rock-salt ZrN (Fm-3m)
functional: BLYP
cell volume per atom: 13 Å^3/atom
observed: volume = 11.99 Å³/atom (diffraction)

NaBiS2 (R-3m), +0.8% biaxial strain in the (0001) plane
functional: DFT-PBEsol
strain energy E_s: 0.810 meV/atom
average in-plane normal stress (+ tensile, − compressive): 0.758 GPa

LaGaO3 (Imma), -0.75% [001] uniaxial strain
functional: DFT-PBE
calculated band gap: 3.2 eV
observed: unstrained LaGaO3 (Pnma): band gap = 4.4 eV

Ga3In2P5 (R3m)
functional: DFT-PBE
calculated band gap: 0.7 eV
observed: Ga0.6In0.4P (alloy, F-43m): optical gap = 1.85 eV (continuous film 3-3.5 nm thick on GaP(111), ion-implanted and annealed, light absorption edge extrapolation)

GaAlAs2 (P3m1)
functional: DFT-PBE
remark: without LO-TO splitting
highest-frequency Γ mode without LO–TO splitting: 346 1/cm

GePbCSn (P-4m2), biaxially strained by -0.8% in the (001) plane
functional: DFT-PBE
lattice strain perpendicular to the (001) planes: 1.056 %

ZrMoSe4 (P-6m2)
functional: GFN1-xTB (tight binding)
remark: doubtful: it relaxed to a cell whose proportions differ from the given one's by over 8%
bulk modulus K: 45 GPa

Ti3B2Si (P63/mmc), -1.6% biaxial strain in the (0001) plane
functional: DFT-PBE
lattice parameter a: 3.097 Å
cell length c: 18.66 Å
density ρ: 4.142 g/cm3
⟨d_NN⟩: 2.288 Å
shortest Si nearest-neighbour distance: 2.707 Å
maximum first-shell bond length around silicon: 2.707 Å

InGaZnO4 (R3m)
functional: DFT-HSE06
calculated band gap: 2.8 eV
observed: InGaZnO4 (R-3m): band gap = 3.5 eV (single crystal)

BN (P6_3/mmc), biaxially strained by -1% in the (0001) plane
functional: GFN1-xTB (tight binding)
strain energy E_s: 6.387 meV/atom
average in-plane normal stress (+ tensile, − compressive): -11.40 GPa

SnZrSe2Te2, nanosheet, +2.4% equibiaxial in-plane strain
functional: DFT-PBE
electron work function: 5.7 eV

rock-salt RbBr
functional: DFT-PBEsol
harmonic average of the effective mass of holes over crystal directions: 1.352 m₀

BaCaZr2O6 (P4/mmm), at the lattice parameters of SrCaZr2O6
functional: DFT-r2SCAN
⟨d_NN⟩: 2.221 Å
⟨d⟩ from the Ba site to its 12 NNs: 2.964 Å

MoSSe, nanosheet
functional: MS2
remark: doubtful
electron affinity (EA): 3.8 eV

In2AsSb (P3m1)
functional: PET-OMAD-S (machine-learned potential)
softest optical mode frequency at q = 0 (negative if unstable): 36.04 1/cm

Pd2SeTe, nanosheet, at the lattice parameters of Mn2SeTe
functional: HSEsol
calculated band gap: 0.0 eV

TaSnTe4, nanosheet, +2% equibiaxial in-plane strain
functional: PET-OMAD-S (machine-learned potential)
softest optical mode frequency at q = 0 (negative if unstable): 17.23 1/cm

CrAlBr6, nanosheet, at the lattice parameters of CrFeBr6
functional: DFT-PBEsol
calculated band gap: 1.7 eV

Pb2SnTiO6 (P4/mmm)
functional: WC
calculated band gap: 2.2 eV

Al3Ta3N8 (Pm), on the lattice of Al3V3N8
functional: DFT-PBEsol
⟨d_NN⟩: 1.863 Å
mean distance between the Ta site and its first-shell neighbors: 1.930 Å

Cd2PbSSe2 (I-4m2)
functional: PBE0
calculated lowest direct bandgap: 2.364 eV

SbGa2AlN4 (P-42m)
functional: revPBE
formation energy from the elements: -0.1 eV per atom

Li2CdPb (F-43m)
functional: DFT-r2SCAN
calculated band gap: 0.0 eV

InN, +1.5% [1-100] uniaxial strain, lateral dimensions fixed
functional: GFN1-xTB (tight binding)
softest optical mode frequency at q = 0 (negative if unstable): 68.00 1/cm